When monoclinic MgSc2GeO6 [P21/c, No. 14] (pressurized to 15 GPa) is calculated with rigid-ion Morse (force field), the V/N is 9.7 Å³/atom.
When cubic TiCd [Pm-3m, No. 221] is calculated with MACE-MPA-0 (machine-learned potential), the V/N is 18.9 Å³/atom. Experiment gives TiCd (P4/nmm) a volume of 18.88 Å³/atom (diffraction).